DFT results

epsilon-InSe (P6̄m2), +1% biaxial strain in the (0001) plane / PBE+D3(BJ) / strain normal to the (0001) plane: -0.767 %
ordered ZrSe₀.₅Te₁.₅ (P3m1), +1.2% uniaxial strain along [1-100] / rVV10 / volume: 30.5 Å³/atom
BaCdOSe (Pm) / PBE+D3(BJ) (remark: doubtful: it includes the strain energy of another functional's geometry) / formation energy: -1.54 eV/atom
ordered Ga₀.₅Al₀.₅N (R3̄m) / DFT (PBEsol) / bulk modulus: 248 GPa
CuSeO₄ (Cmcm) / PBE+D3(BJ) / largest spin moment on one atom: 0.640 μB; vs experiment: CuSeO4 (Pnma): ordered moment = 0.9 μB (for Cu, give or take 0.1, at 7.2 K, by neutron diffraction, on a powder)
MgCd2ZnSe4 (Cm) / DFT (PBEsol) / hole mass (harmonic mean over directions): 0.247 m_e
Ge₅Si₇ (Cm), +1% biaxial strain in the (001) plane / MACE-MPA-0 (machine-learned potential) / energy relative to the unstrained cell: 1.726 meV/atom / mean in-plane stress, positive in tension: 1.277 GPa
Sr₂NdNi₃O₈ (P4/mmm) / PBE+U / volume: 12.5 Å³/atom